Q: What does PBEsol give for Rh3Cu6InSn2 (space group C2/m) (remark: without LO-TO splitting)?
A: The highest phonon wavenumber at q = 0 (without LO–TO splitting) is 238 cm⁻¹.

Task: estimate the PBEsol result for BaSr5SPo3Te2 (space group Cm) (remark: without LO-TO splitting).
Answer: highest phonon wavenumber at q = 0 (without LO–TO splitting) 165 cm⁻¹

Q: What does r2SCAN give for RbLi2YCl6 (space group R-3) (at 6 GPa) (remark: without LO-TO splitting)?
A: The highest phonon wavenumber at q = 0 (without LO–TO splitting) is 374 cm⁻¹.

Q: What does PBEsol give for AlSbO3 (space group R3m) (remark: without LO-TO splitting)?
A: The highest phonon wavenumber at q = 0 (without LO–TO splitting) is 688 cm⁻¹.

Task: estimate the WC result for La2AgAu (space group R-3m) (remark: without LO-TO splitting).
Answer: highest phonon wavenumber at q = 0 (without LO–TO splitting) 124 cm⁻¹

Task: estimate the r2SCAN result for ScZrRuCo (space group P4mm) (+1.2% biaxial strain in the (100) plane) (remark: without LO-TO splitting).
Answer: highest phonon wavenumber at q = 0 (without LO–TO splitting) 298 cm⁻¹

Q: What does HSE06 give for GeSn5C2 (space group P3m1) (remark: without LO-TO splitting)?
A: The highest phonon wavenumber at q = 0 (without LO–TO splitting) is 629 cm⁻¹.

Task: estimate the HSE06 result for Nb6NiPt (space group Pm-3) (remark: without LO-TO splitting).
Answer: highest phonon wavenumber at q = 0 (without LO–TO splitting) 316 cm⁻¹

Q: What does HSE06 give for YVO4 (space group I41/amd) (+3% shear strain between [001] and [100]) (remark: without LO-TO splitting)?
A: The highest phonon wavenumber at q = 0 (without LO–TO splitting) is 940 cm⁻¹.
As measured, unstrained YVO4 (I41/amd) has a highest zone-centre phonon of 891 cm⁻¹ (powder, FT-Raman).

Q: What does PET-OMAD-S (machine-learned potential) give for Ga2AlN2P (space group P3m1) (remark: without LO-TO splitting)?
A: The highest phonon wavenumber at q = 0 (without LO–TO splitting) is 627 cm⁻¹.

Q: What does r2SCAN+rVV10 give for Sn2PtSe6 (space group P-31m) (+0.75% biaxial strain in the (0001) plane) (remark: without LO-TO splitting)?
A: The highest phonon wavenumber at q = 0 (without LO–TO splitting) is 235 cm⁻¹.

Q: What does PBEsol give for YZrLi2 (space group Fm-3m) (remark: without LO-TO splitting)?
A: The highest phonon wavenumber at q = 0 (without LO–TO splitting) is 363 cm⁻¹.